SbY (P6₃/mmc) by DFT (LDA) (remark: doubtful: it includes the strain energy of another functional's geometry) -> ΔE relative to the B1 phase 87.33 meV/atom
MgP₄Rh₆ (P-6m2) by DFT-PBEsol -> formation enthalpy -0.81 eV per atom
MgMo4Al (C2/m), +2.4% biaxial strain in the (001) plane by DFT-r2SCAN -> first-shell Mg bond distance (max.) 3.335 Å, perpendicular strain ε⊥ along the (001) normal -2.197 %
rhombohedral KNbO3 (R3m), at 4 GPa by DFT-PBEsol -> volume per atom 12.5 Å³/atom; vs measured: KNbO3 (P4mm) at ambient pressure: volume 12.98 Å³/atom (diffraction)
C₂NbSi (P6₃mc) by DFT-r2SCAN -> electronic density of states near the Fermi level (within about 0.2 eV) 0.389 states/eV per atom
Ba₂LaO₆Ta (R-3) by MACE-MPA-0+D3(BJ) (machine-learned potential) (remark: without LO-TO splitting) -> highest-frequency Γ mode without LO–TO splitting 755 cm⁻¹
AlBSb2, sheet by PBEsol+SOC -> VBM depth below vacuum 4.87 eV
PdPtV₆ (Pm-3), (001)-plane biaxial strain: -1.5% by MACE-MPA-0 (machine-learned potential) -> volume per atom 13.6 Å³/atom
Mo₂Se₈TaW (Pmm2) by GFN1-xTB (tight binding) -> volume per atom 19.1 Å³/atom
Mg₃SSe₂ (I-4m2) by DFT-PBEsol -> CBM effective mass 0.21 m₀
S₅SeSn₂Ti (P3m1) by HSEsol (remark: doubtful: the step to a band edge, which was taken from another method's bands, may not hold here) -> calculated Eg^dir 0.907 eV
Fe₆Ga₄Li (R-3m), (0001)-plane biaxial strain: -3% by DFT-PBEsol -> electronic density of states near the Fermi level (within about 0.4 eV) 0.565 states/eV per atom, DOS spin polarization near EF -22.72 %, maximum local spin moment 1.906 μ_B, average in-plane normal stress (+ tensile, − compressive) -13.77 GPa